Calculated properties

When K₃BO₃ (space group Cmcm, no. 63) is calculated with PBE, the ρ is 2.12 g/cm3, the energy relative to competing phases is 24 meV per atom and the cohesive energy Ec is 4.49 eV per atom.

When Au₂CuSn (space group P6₃/mmc, no. 194) is calculated with r2SCAN, the shear elastic modulus is 14 GPa and the E-modulus is 41 GPa.

When CoWO2F4 (space group C2) is calculated with PBE, the calculated smallest direct gap is 0.45 eV.

When NaScSe₂ (space group P3m1, no. 156) is calculated with r2SCAN, the ρ is 4.07 g/cm3 and the cohesive energy Ec is 4.31 eV per atom.

When Cu3AsS4 (space group Pmn21) is calculated with r2SCAN, the V/N is 18 Å3/atom. Measurements on it find a volume of 18.37 Å³/atom (diffraction).

We ran r2SCAN on CaSiB3 (space group I41/amd) and found that its incompressibility is 121 GPa.

When NiPtAl₄ (space group R3̄m, no. 166) is calculated with r2SCAN, the ρ is 6.24 g/cm3, the energy relative to competing phases is 52 meV per atom, the cohesive energy Ec is 4.82 eV per atom and the Fermi-level density of states is 0.38 per eV per atom.

When BaMg₂P₂ (space group P3̄m1, no. 164) is calculated with r2SCAN, the shear elastic modulus is 41 GPa and the E-modulus is 98 GPa.